{"compound": "manganese monoselenide", "space_group": "P63/mmc", "system": "parallel (FM) spin order", "experiment": "MnSe (P63mc): volume = 24.70 Å³/atom (diffraction)", "method": "DFT-PBEsol", "volume [A^3/atom]": 17.3}
{"compound": "Al4SiC4", "space_group": "P63mc", "system": "-1% biaxial strain in the (0001) plane", "experiment": "unstrained Al4SiC4 (P63mc): volume = 11.20 Å³/atom (298 K, diffraction)", "method": "DFT-PBEsol", "volume [A^3/atom]": 11.1}
{"compound": "β-oxygen", "space_group": "R-3m", "method": "DFT (LDA)", "volume [A^3/atom]": 15.1}
{"compound": "BaMgSbH", "space_group": "P4/nmm", "method": "PBEsol+D3", "volume [A^3/atom]": 23.9}
{"compound": "D019 SnNi3", "experiment": "volume = 12.89 Å³/atom (diffraction)", "method": "DFT (r2SCAN)", "volume [A^3/atom]": 12.6}
{"compound": "PbGeSi3", "space_group": "Imm2", "method": "DFT (r2SCAN)", "volume [A^3/atom]": 24.0}
{"compound": "HfPdMnGa intermetallic", "space_group": "F-43m", "method": "DFT-PBEsol", "volume [A^3/atom]": 14.7}
{"compound": "ordered K0.5Na0.5AlGe", "space_group": "P4mm", "system": "at a pressure of 6 GPa", "method": "optB86b-vdW", "volume [A^3/atom]": 20.7}